Task: estimate the DFT (PBE) result for CoNiGeS₄ (No. 8).
Answer: calculated band gap 0.00 eV

Task: estimate the HSE06@PBE result for a 2D sheet of In₆TeS₅ (uniaxial strain εxx = +1.5%, x ∥ shortest lattice vector).
Answer: calculated band gap 2.58 eV

Q: What does DFT (PBEsol) give for hcp Co (P63/mmc) (-1% uniaxial strain along [0001])?
A: The calculated band gap is 0.00 eV.
In the lab, unstrained Co (P63/mmc) shows a band gap of 0 eV (a metal, no gap).

Task: estimate the DFT (PBEsol) result for ordered Sc₀.₄Ga₀.₄Al₀.₂N (No. 160).
Answer: calculated band gap 1.29 eV

Task: estimate the DFT (PBE) result for WSi₂ (No. 181) (at the lattice parameters of CrSi₂).
Answer: calculated band gap 0.00 eV
In experiments on WSi2 (hexagonal, P6222), the band gap is 0.4 eV (film, thermal gap from intrinsic region above 800 K, metastable phase, sheet resistivity vs temperature).

Task: estimate the DFT (PBE) result for ZrNb₂CN₂ (No. 139) (+1.5% (110) biaxial strain).
Answer: calculated band gap 0.00 eV

Q: What does DFT (PBEsol) give for ordered Cd₀.₅Zn₀.₅Se₀.₂₅S₀.₂₅Te₀.₅ (No. 156) (at the lattice parameters of Hg₂Zn₂SeSTe₂)?
A: The calculated band gap is 0.59 eV.

Task: estimate the DFT (PBEsol) result for BeZn3Se4 (R3m).
Answer: calculated band gap 1.65 eV

Q: What does hybrid DFT (HSE06) give for ordered In₀.₇₅Ga₀.₂₅N (No. 156)?
A: The calculated band gap is 0.87 eV.

Q: What does PBE+D3 give for SnGe2SiO8 (Pm)?
A: The calculated band gap is 1.61 eV.

Task: estimate the DFT (PBEsol) result for NaBaCeSbO₆ (No. 216) (-1% [111] uniaxial strain).
Answer: calculated band gap 2.07 eV

Q: What does DFT (r2SCAN) give for Rb₃NbO₈ (No. 121) (-0.5% (100) biaxial strain)?
A: The calculated band gap is 3.36 eV.

Task: estimate the DFT (r2SCAN) result for moissanite-6H (SiC) (initial space group P63mc).
Answer: calculated band gap 2.40 eV
Experiment gives it a band gap of 3.0 eV (6H, 298 K).

Task: estimate the DFT (PBEsol) result for a sheet of GeS2 (-0.8% biaxial strain in its plane).
Answer: calculated band gap 1.49 eV

Task: estimate the DFT (PBE) result for HfCrN (No. 65) (sheared by +3.38% between the [100] and [001] axes).
Answer: calculated band gap 0.00 eV

Task: estimate the hybrid DFT (HSE06) result for HfSe₂ (No. 205) (remark: doubtful: the step to a band edge, which was taken from another method's bands, may not hold here).
Answer: calculated band gap 0.62 eV
As measured, HfSe2 (P-3m1) has a band gap of 1.1 eV.

Task: estimate the revPBE result for BaAlBO₃F₂ (No. 190).
Answer: calculated band gap 5.93 eV
Measurements on it find an optical gap of 7.52 eV (UV absorption edge).

Q: What does HSE06@PBE give for NaH₂N (No. 82) (at p = 2 GPa)?
A: The calculated band gap is 3.63 eV.

Task: estimate the PBE+D3(BJ) result for W3VS6Se2 (P3m1).
Answer: calculated band gap 0.00 eV

Task: estimate the LAK result for HfRu₂NiSi₄ (No. 6).
Answer: calculated band gap 0.00 eV

Task: estimate the r²SCAN+D3(BJ) result for InGaAl2Se6 (R3) (+2% uniaxial strain along [11-20], other dimensions held).
Answer: calculated band gap 0.62 eV

Q: What does WC give for anatase-type ZrO₂?
A: The calculated band gap is 3.95 eV.
In the lab, ZrO2 (phase not stated) shows a band gap of 5.8 eV.

Task: estimate the DFT (PBEsol) result for Ti₂V₂AlN₃ (No. 186) (at p = 4 GPa).
Answer: calculated band gap 0.00 eV

Q: What does DFT (r2SCAN) give for La₂YAlO₆ (No. 123) (at the lattice parameters of La₂ScAlO₆)?
A: The calculated band gap is 1.93 eV.